First-principles data

DFT (PBEsol) run on NaSbTe₂(112̄0) [#156], d_slab = 15.6 Å (remark: doubtful: the cells may differ in a second way, such as a distortion that only some of them made, so their differences needn't come from the stated change) finished: calculated electronic band gap = 0.89 eV; vs experiment: bulk NaSbTe2 (alloy, Fm-3m): band gap 0.47 eV
SevenNet-0 (machine-learned potential) run on MoSeTe [#156], neutral Te vacancy (site 1 of 4), 36-atom cell, chemical potentials of the pure elements (remark: doubtful: it includes the strain energy of another functional's geometry) finished: defect formation energy = 1.71 eV
PBE+D3(BJ) run on TiGePTe₂ [#160], 2D form, 1-layer-thick film finished: heat of formation = -0.28 eV atom⁻¹
DFT (PBE) run on CaSbAsO₆ [#149], neutral interstitial Cu atom, 27-atom cell, chemical potentials of the pure elements (remark: doubtful: it includes the strain energy of another functional's geometry) finished: defect formation energy = 3.24 eV
rVV10 run on ordered SnS₁.₂₅Te₀.₇₅ [#160] (remark: doubtful: it includes the strain energy of another functional's geometry) finished: heat of formation = -0.27 eV atom⁻¹
HSEsol run on GaTe, neutral Ga-on-Te antisite in a sheet, 36-atom cell (remark: doubtful: the k-mesh, or the interpolation on it, may be too coarse) finished: valence band maximum below the vacuum level = 5.15 eV
LAK run on rock-salt LiI(001), d_slab = 11.8 Å finished: valence band maximum below the vacuum level = 6.33 eV; vs experiment: LiI (Fm-3m): ionisation energy 7.3 eV (photoemission threshold)
r2SCAN+D3(BJ) run on orthorhombic Sb2Se3 [Pnma], sheet, 2 layers finished: calculated electronic band gap = 0.96 eV; vs experiment: bulk Sb2Se3 (orthorhombic, Pnma): band gap 1.2 eV
PET-MAD-S 1.6 (machine-learned potential) run on PbGe₃ [#156] finished: mean atomic volume = 27.6 Å³ per atom
MACE-MPA-0 (machine-learned potential) run on 2H-SiC [#186] finished: mean atomic volume = 10.6 Å³ per atom; vs experiment: volume 10.34 Å³/atom (diffraction)
DFT (r2SCAN) run on Cd2InGa3S8 [C2] finished: ρ = 4.006 g/cm3, average nearest-neighbor distance = 2.316 Å, unit-cell parameter a = 7.985 Å, b = 10.49 Å, c lattice constant = 7.969 Å, β (conventional cell) = 90.02 deg
DFT (LDA) run on SnTiSe₄ [#11], 2D form, 2 ML finished: conduction band minimum below the vacuum level = 5.66 eV
rVV10 run on Ga8Se5S3 [P3m1], neutral Cu interstitial, 48-atom cell, from the pure elements finished: defect formation energy = 1.78 eV
DFT (PBE) run on RuMo [#187], neutral Ru on the Mo site, 36-site supercell, μ_Ru at the Ru-rich limit finished: defect formation energy = -0.31 eV
SevenNet-0 (machine-learned potential) run on Cu₂Ni(100) [#71], d_slab = 3.7 Å finished: surface formation energy = 1.90 J/m²
r2SCAN+D3(BJ) run on ordered W₀.₅Mo₀.₅Te₂ [#8] finished: heat of formation = -0.19 eV atom⁻¹
PET-OMat-S (machine-learned potential) run on Pt3Cd [Pm-3m], (111) surface, 6.9 Å film finished: surface formation energy = 1.20 J/m²
DFT (PBE) run on FeCo(010) [#11], d_slab = 12.0 Å finished: mean density of states in a window of roughly ±0.2 eV centred on EF = 0.909 states/eV per atom, spin polarization P close to the Fermi level = -66.66 %, maximum spin magnetic moment on a single atom = 2.809 μB
PET-OMat-S (machine-learned potential) run on NiCoGeSi [#31] finished: isotropic shear modulus μ (Hill approximation) = 66.49 GPa, aggregate Young's modulus Y (VRH) = 175.4 GPa, Poisson's ratio νH in the Hill approximation = 0.319, longitudinal wave velocity of the polycrystalline aggregate = 5.914 km s⁻¹, S-wave velocity of the polycrystalline material = 3.050 km s⁻¹, Debye characteristic temperature from elastic data = 436.0 K
r2SCAN+D3(BJ) run on ordered SnS₁.₅Se₀.₅ [#12] finished: mean atomic volume = 23.9 Å³ per atom
hybrid DFT (HSE06) run on ordered ZnS₀.₅Se₀.₅ [#156], substitutional Al impurity at the Zn site (next to 1 S and 3 Se), 1 out of 18 (remark: doubtful) finished: total spin moment per cell = 1 μB
LDA (VWN) run on ReSTe [#160], 2D form, 2 ML finished: mean density of states in a window of roughly ±0.2 eV centred on EF = 0.796 states/eV per atom
DFT (PBEsol) run on NbTi₃N₄ [#65] finished: mean density of states in a window of roughly ±0.4 eV centred on EF = 0.425 states/eV per atom, isotropic shear modulus μ (Hill approximation) = 190.2 GPa, aggregate Young's modulus Y (VRH) = 473.2 GPa, Poisson's ratio νH in the Hill approximation = 0.244
DFT (r2SCAN) run on SnGeSb₄Te₈ [#10] (remark: doubtful: the k-mesh, or the interpolation on it, may be too coarse) finished: unit-cell parameter a = 7.458 Å, b = 4.387 Å